Simulation summary

| compound | symmetry | system | functional | remark | result | experimental value |
|---|---|---|---|---|---|---|
| cubic SnCaO3 | - | at 4 GPa | MACE-MPA-0 (machine-learned potential) | - | average volume per atom 13.1 Å³/atom | SnCaO3 (Pm-3m) at ambient pressure: volume = 10.97 Å³/atom (diffraction) |
| Ga2NP | No. 156 | - | DFT (r2SCAN) | - | density of states within about 0.2 eV of the Fermi energy 0.065 states/eV per atom | - |
| NiBaOSe | No. 63 | - | PET-OMat-S (machine-learned potential) | - | bulk modulus 47 GPa | - |
| SnHfS4 | No. 164 | -0.8% [11-20] uniaxial strain | DFT (r2SCAN) | doubtful | electron band mass 0.47 m₀ | - |
| ordered KTa0.5Nb0.5O3 | No. 6 | - | PET-MAD-S 1.6 (machine-learned potential) | - | lowest zone-center optical phonon frequency (negative if imaginary) -104.1 1/cm | - |
| Ba2RuTaO6 | P4/mmm | - | DFT (PBE) | - | net magnetization 0.11 μ_B/atom | - |
| Zn6SeTe5 | No. 156 | - | PBE0@PBE | - | calculated band gap 2.27 eV | - |
| Si2GeO6 | No. 21 | +2% [100] uniaxial strain | DFT (PBE) | doubtful | harmonic mean of the directional hole effective masses 2.775 m₀ | - |
| BaZrO2 | R3m | -2% uniaxial strain along [0001] | DFT (PBE) | - | unit-cell edge length a 3.756 angstrom; lattice parameter c 20.33 angstrom; mass density 5.227 g/cm³; nearest-neighbor distance averaged over all atoms 2.180 angstrom; shortest Ba nearest-neighbour distance 2.627 angstrom; longest center-to-vertex distance in the Ba coordination polyhedron 2.627 angstrom | - |
| GaAl3N4 | P-43m | - | r2SCAN0 | - | calculated minimum vertical band gap 5.761 eV | Al0.75Ga0.25N (alloy, wurtzite, P63mc): band gap = 5.25 eV (film, 300 K, deep-UV photoluminescence) |
| Al2Zn2Rb | No. 139 | - | PET-OMat-S (machine-learned potential) | doubtful: it relaxed to a cell whose proportions differ from the given one's by over 8% | ΔE_f 0.16 eV/atom | - |
| Sn2V | No. 181 | - | DFT (PBEsol) | - | unit-cell edge length a 5.212 angstrom; lattice parameter c 7.285 angstrom; mass density 8.382 g/cm³; nearest-neighbor distance averaged over all atoms 2.850 angstrom; shortest Sn nearest-neighbour distance 2.850 angstrom; longest center-to-vertex distance in the Sn coordination polyhedron 3.064 angstrom | - |